Al2GaAs3 [I-4m2], +3% biaxial strain in the (110) plane / PBEsol+D3 / hole eff. mass (directional harmonic avg.): 0.155 m_e / E_strain: 13.01 meV/atom / average of the two in-plane principal stresses (tension taken as positive): 2.931 GPa
intermetallic TiV₂ [Fd3̄m, no. 227] / r2SCAN / atomic volume: 14.9 A^3/atom
HfZr2SiO8 [Pmmm] / SevenNet-l3i5 (machine-learned potential) / bulk modulus K: 229 GPa
WMoS3Se [Cm], +3% biaxial strain in the (100) plane / HSE06@PBE / calculated smallest valence-to-conduction band gap at the same k-point: 1.530 eV
B2 PdCu / PET-OMat-S (machine-learned potential) / atomic volume: 13.6 A^3/atom; vs experimental value: volume 13.34 Å³/atom (diffraction)
AgHF₂ (silver hydrogen difluoride) [R3̄m, no. 166] / PBE / E_f: -1.30 eV per atom
Cu3Se2 [Cmm2], -2.4% biaxial strain in the (001) plane / vdW-DF-C09 / density of states within about 0.2 eV of the Fermi energy: 0.781 states/eV per atom / average of the two in-plane principal stresses (tension taken as positive): -1.359 GPa
CdZn₃SeTe₃ [P3m1, no. 156], pressure: 1.5 GPa / HSE06@PBE / calculated E_g: 1.04 eV
Hf3ZrC4 [R-3m], -1.5% uniaxial strain along [0001] / PBE / density of states within about 0.2 eV of the Fermi energy: 0.140 states/eV per atom / E_strain: 3.725 meV/atom / uniaxial stress σ (positive in tension): -6.076 GPa
Ga₅P₂As₃ [R3m, no. 160] / HSEsol / calculated E_g: 1.71 eV; vs experimental value: GaAs0.6P0.4 (alloy, F-43m): band gap 1.91 eV (300 K)
lanthanum nickel lithium antimonide (La₂NiLiSb₄) [P4̄m2, no. 115] / PBE / atomic volume: 25.2 A^3/atom
intermetallic FePt₂Ni [P4/mmm, no. 123], uniaxial strain ∥ [001]: -1% / PBEsol / atomic volume: 13.1 A^3/atom
strontium aluminum zirconium oxide (SrAl₆ZrO₁₂) [C2, no. 5], (100) plane strained biaxially by -3%, remaining dimensions unchanged / PBE / average nearest-neighbor distance ⟨d_NN⟩: 1.801 Å / shortest bond length from Sr to its first coordination sphere: 2.394 Å / d_max from Sr to its first coordination shell: 2.394 Å
barium strontium oxide (BaSr₂O₃) [P3̄m1, no. 164] / SevenNet-l3i5 (machine-learned potential) / G_Hill: 46.41 GPa / Young's modulus (Voigt–Reuss–Hill average): 116.2 GPa / c11: 136.8 GPa / c12: 46.74 GPa / c13: 47.96 GPa / c33: 143.5 GPa
scandium gallium nitride (ScGaN₂) [R3̄m, no. 166], +0.5% isotropic strain within the (0001) plane / PBEsol (remark: without LO-TO splitting) / highest Γ-point phonon frequency: 632 1/cm
SnSi₂O₆ [C222, no. 21] / PBEsol / atomic volume: 16.2 A^3/atom
intermetallic NbMo [Cmmm, no. 65] / LDA / density of states within about 0.2 eV of the Fermi energy: 0.633 states/eV per atom / average band velocity magnitude at E_F: 7.605 10⁵ m/s
WVSe₂Te₂, two-dimensional structure, +6% uniaxial strain along the shortest lattice vector / PBEsol / density of states within about 0.2 eV of the Fermi energy: 0.555 states/eV per atom / in-plane uniaxial stress (+ tensile, − compressive): 2.953 N/m
ZnSiN₂ (zinc silicon nitride) [P3m1, no. 156] / vdW-DF-cx / hole eff. mass (directional harmonic avg.): 0.611 m_e / G_Hill: 97.98 GPa / Young's modulus (Voigt–Reuss–Hill average): 248.1 GPa / c11: 313.1 GPa / c12: 115.9 GPa
In₆PAs₅ [Cm, no. 8] / AM05 / calculated E_g: 0.00 eV
In₂TeSe, two-dimensional structure / LDA (remark: doubtful) / ionisation energy: 5.74 eV
LiGaS2 [P21], +3.6% uniaxial strain along [100], other dimensions held / HSE06@PBE / calculated smallest valence-to-conduction band gap at the same k-point: 3.314 eV; vs experimental value: unstrained LiGaS2 (Pna21): band gap 4.15 eV
RbMgNdHg [F-43m] / MS2 (remark: not the ground state) / magnetic moment: 1.10 Bohr magnetons per atom
CrCl₃ (chromic chloride), two-dimensional structure / HSE06 / ionisation energy: 8.39 eV
intermetallic Ag₅CuSn₂ [Pmm2, no. 25] / PBE+D3(BJ) (remark: doubtful: it includes the strain energy of another functional's geometry) / E_f: 0.03 eV per atom
Ru₄SiGe₃ [Pm, no. 6], pressure: 6 GPa / PBE / atomic volume: 14.4 A^3/atom
RbMoRuAs2 [I-4m2], +2.4% uniaxial strain along [110] / PBEsol / calculated E_g: 0.00 eV
KLiH₂S₂ [P4̄m2, no. 115], pressure: 12 GPa / PET-OMAD-S (machine-learned potential) / atomic volume: 13.3 A^3/atom
CdGa2O4 [R3m] / PBE (remark: doubtful: it includes the strain energy of another functional's geometry) / E_f: -1.53 eV per atom; vs experimental value: CdGa2O4 (Fd-3m): formation enthalpy -1356 kJ/mol (298 K, Kubaschewski's thermochemical tables)
intermetallic Fe₃Cu₅ [Pmm2, no. 25] / PBE / density of states within about 0.2 eV of the Fermi energy: 0.656 states/eV per atom / near-E_F spin polarization: -49.70 % / largest on-site spin moment: 2.602 Bohr magnetons
FeB-type titanium monosilicide / PBE (remark: without LO-TO splitting) / highest Γ-point phonon frequency: 448 1/cm
YSc2In2N5 [Immm] / GLLB-SC / average electron effective mass: 0.73 m_e